DFT results

r²SCAN gives tetragonal YMn₂O₄ (I4₁/a, no. 88) a largest atom-resolved magnetic moment of 2.85 μ_B, a magnetisation μ0M of 0.00 T and an energy by which FM order is favored over the best competing order of -14 meV per magnetic atom.
GGA-PBE predicts that GdMgN2 (R-3m) has a largest atom-resolved magnetic moment of 6.69 μ_B, a magnetisation μ0M of 1.32 T, a modulus of the electron spin polarization P(EF) of 100 % and an energy by which FM order is favored over the best competing order of 73 meV per magnetic atom.
r²SCAN gives hexagonal NaFe₂Pd₃ (P6/mmm, no. 191) a largest atom-resolved magnetic moment of 3.38 μ_B, a magnetisation μ0M of 0.85 T, a modulus of the electron spin polarization P(EF) of 64 % and an energy by which FM order is favored over the best competing order of 46 meV per magnetic atom.
GGA-PBE predicts that monoclinic V(SO₄)(OH) (C2/c, no. 15) has a largest atom-resolved magnetic moment of 1.53 μ_B, a magnetisation μ0M of 0.26 T, a modulus of the electron spin polarization P(EF) of 100 % and an energy by which FM order is favored over the best competing order of 14 meV per magnetic atom.
r2SCAN+U predicts that monoclinic CuV₂O₆ (P2₁/c, no. 14) has a largest atom-resolved magnetic moment of 0.62 μ_B, a magnetisation μ0M of 0.00 T and an energy by which FM order is favored over the best competing order of -66 meV per magnetic atom. Experimentally, CuV2O6 (triclinic, P-1) has an ordered moment of 0.7 μB (for Cu, 0 K, powder neutron diffraction with NMR extrapolation).
r2SCAN+U gives monoclinic Na₃Cu₂FeO₆ (C2/m, no. 12) a largest atom-resolved magnetic moment of 4.01 μ_B.
GGA-PBEsol gives SrMn2O4 (Ama2) a largest atom-resolved magnetic moment of 2.90 μ_B, a magnetisation μ0M of 0.00 T and an energy by which FM order is favored over the best competing order of -115 meV per magnetic atom.
r²SCAN predicts that rhombohedral Mn₃N₂ (R3̄c, no. 167) has a largest atom-resolved magnetic moment of 3.35 μ_B, a magnetisation μ0M of 0.00 T, a modulus of the electron spin polarization P(EF) of 0.0 % and an energy by which FM order is favored over the best competing order of -386 meV per magnetic atom. When Mn3N2 (I4/mmm) is measured, the ordered moment is 3.4 μB (for Mn, 11 K, neutron powder diffraction).